How well do first-principles methods describe LuPo (Fm-3m)?

Lattice constant a. Calculations give 6.209 Å with r2SCAN and 6.148 Å with PBEsol. In the lab it is 6.159 Å (NaCl type, 298 K).

Volume. Calculations give 29.02 Å³/atom with PBEsol, 30.31 Å³/atom with HSE06, 29.92 Å³/atom with r2SCAN, 30.19 Å³/atom with optB88-vdW, 32.5 Å³/atom with vdW-DF, 29.02 Å³/atom with TM, 29.88 Å³/atom with PET-MAD-S 1.6 (machine-learned potential), 29.38 Å³/atom with r²SCAN+rVV10, 30.11 Å³/atom with r²SCAN+SOC and 29 Å³/atom with OFR2. Measurements give 29.20 Å³/atom (diffraction).